TaW (space group No. 166)
functional: MACE-MPA-0 (machine-learned potential)
formation energy from the elements: -0.08 eV/atom

SnZnO2 (space group No. 123)
functional: MACE-MPA-0 (machine-learned potential)
formation energy from the elements: -0.94 eV/atom

Sc2AlN3 (space group No. 12)
functional: PET-OMat-S (machine-learned potential)
formation energy from the elements: -1.65 eV/atom

Bi2InSbTe6, sheet
functional: PBE+D4
formation energy from the elements: -0.13 eV/atom

PdNiTe4 (space group No. 10)
functional: MS2
remark: doubtful: it includes the strain energy of another functional's geometry
formation energy from the elements: -0.34 eV/atom

α-SnO (space group No. 129), Cmca starting structure
functional: vdW-DF
formation energy from the elements: -1.44 eV/atom
lab value: formation enthalpy -285.8 kJ/mol (298 K, Barin thermochemical tables)

B2 TiAu (space group No. 221)
functional: r²SCAN
formation energy from the elements: -0.39 eV/atom

ordered Ta1.5Nb0.5O5 (space group No. 38)
functional: LDA
remark: doubtful: it includes the strain energy of another functional's geometry
formation energy from the elements: -2.98 eV/atom

LiAgS (space group No. 216)
functional: MS2
formation energy from the elements: -0.65 eV/atom

cubic Ca3PCl3
functional: GGA-PBE
formation energy from the elements: -2.04 eV/atom

WHfS4 (space group P-6m2)
functional: MACE-MPA-0 (machine-learned potential)
remark: doubtful: it includes the strain energy of another functional's geometry
formation energy from the elements: -0.99 eV/atom

B2 LuAu (space group No. 221)
functional: r²SCAN
formation energy from the elements: -0.94 eV/atom

ordered Sc0.5Al0.25In0.25N (space group No. 74), Imma-type order, 46% pairs of dissimilar atoms
functional: GGA-PBEsol
formation energy from the elements: -1.24 eV/atom

TiTaNbCo9 (space group Amm2)
functional: PET-OMat-S (machine-learned potential)
formation energy from the elements: -0.22 eV/atom

low-temperature monoclinic BaBiO3 (space group No. 14)
functional: WC
remark: doubtful: it includes the strain energy of another functional's geometry
formation energy from the elements: -1.88 eV/atom

MgCu7S6Se2 (space group P3m1)
functional: PET-MAD-S 1.6 (machine-learned potential)
formation energy from the elements: -0.42 eV/atom

Li4YVO6 (space group No. 5)
functional: LAK
remark: doubtful: it includes the strain energy of another functional's geometry
formation energy from the elements: -2.68 eV/atom

Mo6AgS8 Chevrel phase
functional: MS2
remark: doubtful: it includes the strain energy of another functional's geometry
formation energy from the elements: -0.65 eV/atom

Pb2HfNbS6 (space group No. 25)
functional: PET-OMat-S (machine-learned potential)
formation energy from the elements: -0.82 eV/atom

ordered Mg0.5Zn0.5GeO3 (space group No. 146)
functional: GGA-PBEsol
formation energy from the elements: -1.98 eV/atom

AgCu2Sn (space group No. 216)
functional: r²SCAN
remark: doubtful: it includes the strain energy of another functional's geometry
formation energy from the elements: 0.18 eV/atom

ordered HgS0.5Se0.5 (space group No. 166)
functional: r²SCAN
remark: doubtful: it includes the strain energy of another functional's geometry
formation energy from the elements: -0.13 eV/atom

ordered Al0.5Ga0.5Sb0.625As0.375 (space group No. 156)
functional: LDA
formation energy from the elements: -0.21 eV/atom

SbAgSn2Al2 (space group No. 187)
functional: SCAN
remark: doubtful: it includes the strain energy of another functional's geometry
formation energy from the elements: 0.25 eV/atom

HfWTe8 (space group No. 89)
functional: revTPSS
remark: doubtful: it includes the strain energy of another functional's geometry
formation energy from the elements: -0.29 eV/atom

ZrNbCN (space group P4/mmm)
functional: WC
remark: doubtful: it includes the strain energy of another functional's geometry
formation energy from the elements: -1.24 eV/atom

ordered GeS0.375Se0.625 (space group No. 10)
functional: PET-OMAD-S (machine-learned potential)
formation energy from the elements: -0.25 eV/atom

Ru2Ir2Cu3Al7 (space group No. 99)
functional: LDA
remark: doubtful: it includes the strain energy of another functional's geometry
formation energy from the elements: -0.60 eV/atom

ZrSiN2O (space group No. 9)
functional: SevenNet-0+D3(BJ) (machine-learned potential)
formation energy from the elements: -1.81 eV/atom

Ta2V3CN4 (space group No. 139)
functional: GGA-PBE
remark: doubtful: it includes the strain energy of another functional's geometry
formation energy from the elements: -0.83 eV/atom

Pb3SSe2 (space group No. 164)
functional: MACE-MPA-0 (machine-learned potential)
formation energy from the elements: -0.56 eV/atom

TaN (space group No. 109)
functional: r2SCAN+rVV10+SOC
remark: doubtful: it includes the strain energy of another functional's geometry
formation energy from the elements: -1.37 eV/atom
lab value: TaN (phase not stated): formation enthalpy -252.4 kJ/mol (298 K)